DFT results

With r2SCAN meta-GGA, we obtain for rhombohedral ordered Zr0.5Ti0.5N (R-3m, No. 166) a volume of 10.8 Å³/atom.

Calculations on orthorhombic Ba7TiN6 (Pbcn, No. 60) with r2SCAN meta-GGA yield a volume of 22.4 Å³/atom.

Calculations on Ti3Ru4Si (Im-3m) with r2SCAN meta-GGA yield a volume of 13.8 Å³/atom.

Calculations on NaBaSbS3 (P21/c) with r2SCAN meta-GGA yield a volume of 27.6 Å³/atom. In experiments on NaBaSbS3 (P21/c), the volume is 26.95 Å³/atom (296 K, diffraction).

Calculations on tetragonal AgCdAlTe3 (I-42d, No. 122) with r2SCAN+rVV10 yield a volume of 31.6 Å³/atom.

With HSEsol, we obtain for tetragonal Sn2MoO6 (P4_2/mnm, No. 136) a volume of 11.6 Å³/atom.

With r2SCAN+rVV10, we obtain for rhombohedral Bi2Ge3Te6 (R3m, No. 160) a volume of 30.5 Å³/atom. As measured, it has a volume of 28.37 Å³/atom (diffraction).

With r2SCAN+rVV10, we obtain for tetragonal In2SnTe (I-42d, No. 122) a volume of 35.9 Å³/atom.

With r2SCAN meta-GGA, we obtain for monoclinic La5Pt2 (C2/c, No. 15) a volume of 31.6 Å³/atom.

With GGA-PBEsol, we obtain for monoclinic Sr4Rh3C5 (C2/m, No. 12) a volume of 18.5 Å³/atom.

Calculations on monoclinic AgInSeS (Cc, No. 9) with r2SCAN+rVV10 yield a volume of 25.8 Å³/atom.

With r2SCAN meta-GGA, we obtain for orthorhombic Ba3Zn4 (Immm, No. 71) a volume of 33.0 Å³/atom.